monoclinic C12H12BrNO5 [P21, monoclinic]; r²SCAN+rVV10; volume 10 Å³ per atom
perovskite terbium scandate; DFT (r2SCAN); volume 12 Å³ per atom [expt.: volume = 12.39 Å³/atom (diffraction)]
Hf3RhIr2 [P4/mmm]; DFT (r2SCAN); volume 17 Å³ per atom
orthorhombic chromium(III) vanadate (CrVO4) [Pmn21, orthorhombic]; r²SCAN+U; volume 10 Å³ per atom [expt.: CrVO4 (Cmcm): volume = 11.38 Å³/atom (diffraction)]
Ca2CmSbO6 [Pc]; DFT (r2SCAN); volume 13 Å³ per atom
Ag5PSe6 [C2/m]; DFT (r2SCAN); volume 21 Å³ per atom
tetragonal YHf2Pt2 [I4/mmm, tetragonal]; DFT (r2SCAN); volume 22 Å³ per atom
monoclinic C2H4NaO6P [P2/c, monoclinic]; r²SCAN+rVV10; volume 10 Å³ per atom [expt.: volume = 10.47 Å³/atom (diffraction)]
La5Sn3Cl [P63/mcm]; DFT (r2SCAN); volume 31 Å³ per atom [expt.: volume = 30.57 Å³/atom (diffraction)]
tetragonal SrMgZnIn2 [I-4m2, tetragonal]; DFT (r2SCAN); volume 26 Å³ per atom
tetragonal Pd9Pt2Au [P4/mmm, tetragonal]; DFT (r2SCAN); volume 15 Å³ per atom
tetragonal MnFeCrSe4 [P4122, tetragonal]; DFT (r2SCAN); volume 22 Å³ per atom
tetragonal Pd12Sn3Sb [P4/mmm, tetragonal]; DFT (r2SCAN); volume 16 Å³ per atom
tetragonal Zr5HgIn4 [P4/mmm, tetragonal]; DFT (r2SCAN); volume 22 Å³ per atom
orthorhombic BaIrGa3 [Imma, orthorhombic]; DFT (r2SCAN); volume 22 Å³ per atom
triclinic C32H22Cl2N2O4Pd [P-1, triclinic]; r²SCAN+rVV10; volume 10 Å³ per atom